First-principles data

A sheet of In2SeS in P63mc (3 layers) was studied in HSE06@PBE, where its theoretical band gap E$_{g}$ equals 1.56 eV. Within PET-MAD-S 1.6 (machine-learned potential), Zr substituting for Nb in Nb in Im-3m (1 in 32) is found to have a substitution energy of 0.19 eV. Within GGA-PBEsol, a film, in (111) orientation, of Fe$_{3}$Pt (about 8 Å thick, with Ni for the outermost Pt) is found to have an average nearest-neighbor distance ⟨d$_{NN}$⟩ of 2.511 Å, a thickness between the outermost atoms of 6.206 Å and a distance from a substituted site to the nearest host atom in the film of 2.481 Å. An aluminum dopant on a tin site (Al$_\text{Sn}$) (site 2 of 2) in Sn$_{2}$PbC$_{3}$ in P3m1, no. 156 (1 in 8) was studied in LDA (remark: doubtful), where its total magnetization of the cell equals 0.221 Bohr magnetons and its largest on-site spin moment equals 0.016 Bohr magnetons. ordered CdI$_{1.5}$Cl$_{0.5}$ in R$\bar{3}$m, no. 166 was studied in r2SCAN+D3(BJ), where its cell length a equals 8.301 Å and its unit-cell edge length c equals 20.52 Å. A15 PbNb$_{3}$ was studied in GGA-PBEsol (remark: doubtful), where its D(E) averaged from about 0.4 eV below to about 0.4 eV above E$_{F}$ equals 1.063 states/eV per atom. anatase-type ZrO$_{2}$ was studied in PET-OMat-S+D3(BJ) (machine-learned potential), where its cell volume per atom equals 14.4 Å^3/atom. When ZrO2 (P21/c) is measured, the volume is 11.72 Å³/atom (diffraction). Sr in Im$\bar{3}$m, no. 229 was studied in GGA-PBEsol, where its bulk modulus B equals 13 GPa. When Sr (Fm-3m) is measured, the bulk modulus is 11.6 GPa (298 K, isothermal). Within GGA-PBEsol, the neutral carbon vacancy (V$_\text{C}$) (next to 4 Si) in PbSi$_{2}$C$_{3}$ in P6$_{3}$mc, no. 186 (36-atom cell) is found to have a mean radial displacement of the defect's first coordination shell (positive outward) of 0.017 Å and a largest host-atom relaxation distance of 0.243 Å. Within EAM (force field), the (0 0 1) face of α-Fe (10.1 Å film) is found to have a surface energy σ of 2.46 J/m^2. In the lab, Fe (Im-3m) shows a mean surface energy of 1.95 J/m². Within HSEsol, double perovskite NbScBa$_{2}$O$_{6}$ in Fm$\bar{3}$m, no. 225 is found to have a theoretical largest gap near E$_{F}$ of 4.205 eV and a theoretical HOMO-LUMO energy gap ΔE$_{HL}$ of 4.205 eV. A film, in (311) orientation, of Al (about 11 Å thick, with Ti for the outermost Al) was studied in GGA-PBEsol, where its theoretical band gap E$_{g}$ equals 0.00 eV. Within GGA-PBEsol, the neutral aluminum vacancy (V$_\text{Al}$) in AlIn$_{2}$Sb$_{3}$ in I$\bar{4}$m2, no. 119 (30-atom cell, from the pure elements) is found to have a formation enthalpy of 2.28 eV. Within GGA-PBEsol, ZrSi$_{2}$ in P2$_{1}$/m, no. 11 is found to have a cell volume per atom of 16.3 Å^3/atom. In the lab, ZrSi2 (Cmcm) shows a volume of 16.71 Å³/atom (diffraction). Within GGA-PBE, a neutral Al vacancy (6-fold site) in InGaAl2O6 in Cm (30-atom cell, from the pure elements) is found to have a formation enthalpy of 11.55 eV. Within optB88-vdW, the (11-20) surface of Cd2HgSeTe2 in P3m1 (9.0 Å film) is found to have a theoretical band gap E$_{g}$ of 0.94 eV. Within rSCAN, the (11$\bar{2}$0) face of MgPbSSe in R3m, no. 160 (8.0 Å film) is found to have an ionization energy of 5.31 eV. A neutral Ge vacancy (site 1 of 2) in Ge2SiN4 in Cc (28-atom cell) was studied in GGA-PBEsol (remark: doubtful), where its largest on-site spin moment equals 0.492 Bohr magnetons. An arsenic dopant on a silicon site (As$_\text{Si}$) (4-fold site) in NiCoSi$_{4}$ in R$\bar{3}$m, no. 166 (1 in 16) was studied in GGA-PBEsol, where its substitution energy equals 1.05 eV. A neutral Sb vacancy (site 2 of 3) in BiSb7 in R3m (32-atom cell) was studied in r²SCAN, where its mean radial displacement of the defect's first coordination shell (positive outward) equals -0.021 Å and its largest host-atom relaxation distance equals 0.179 Å. Within GGA-PBEsol, Pd$_{2}$Co$_{2}$Fe in C2/m, no. 12 is found to have a total magnetic moment per atom of 1.39 μB/atom. Zr2SSe2Te in Pm was studied in MACE-MPA-0 (machine-learned potential) (remark: doubtful: it includes the strain energy of another functional's geometry), where its formation energy from the elements equals -1.24 eV per atom. Within r²SCAN, the neutral neodymium vacancy (V$_\text{Nd}$) in a sheet of LaNdTe$_{6}$ (32-atom cell) (remark: doubtful) is found to have an E$_{vac}$ − E$_{F}$ of 5.28 eV. Within MACE-MPA-0 (machine-learned potential), In$_{3}$AlSc$_{2}$N$_{6}$ in P1, no. 1 is found to have a transverse sound velocity v$_{t}$ of the polycrystalline aggregate of 3.115 km s⁻¹ and a Debye temperature (elastic) of 425.3 K. Within HSE, the (1 0 0) face of PbSbO$_{2}$Cl in Cmcm, no. 63 (5.7 Å film) is found to have a theoretical band gap E$_{g}$ of 2.87 eV. Within PBE0@PBE, CdB2ZrO6 in R-3 is found to have a theoretical largest gap near E$_{F}$ of 6.231 eV and a theoretical HOMO-LUMO energy gap ΔE$_{HL}$ of 6.231 eV. The neutral indium vacancy (V$_\text{In}$) (site 1 of 4) in ordered In$_{0.8}$Al$_{0.2}$As in Cm, no. 8 (30-atom cell) was studied in r²SCAN (remark: doubtful: the moment doesn't fit the electron count, so bands are partly filled on this k-mesh), where its total magnetization of the cell equals 1.666 Bohr magnetons and its largest on-site spin moment equals 0.195 Bohr magnetons. hexagonal ReB$_{2}$ in P6$_{3}$/mmc, no. 194 was studied in LDA, where its D(E) averaged from about 0.4 eV below to about 0.4 eV above E$_{F}$ equals 0.221 states/eV per atom. The (111) surface of Ag in Fm-3m (14.4 Å film) was studied in r²SCAN, where its D(E) averaged from about 0.2 eV below to about 0.2 eV above E$_{F}$ equals 0.281 states/eV per atom. Li3NbTe2S2 in Cmm2 was studied in PET-OMAD-S (machine-learned potential), where its formation energy from the elements equals -0.87 eV per atom. The (1 0 0) face of CrTiO$_{4}$ in Cmmm, no. 65 (9.6 Å film) was studied in GGA-PBEsol, where its surface energy σ equals 0.93 J/m^2. HfSTe in C2/m, no. 12 was studied in PBE+D3(BJ), where its cell length a equals 14.01 Å, its unit-cell edge length b equals 3.694 Å, its unit-cell edge length c equals 6.457 Å, its mass per unit volume equals 7.285 g/cm3, its average nearest-neighbor distance ⟨d$_{NN}$⟩ equals 2.649 Å and its β (conventional cell) equals 112.7 deg.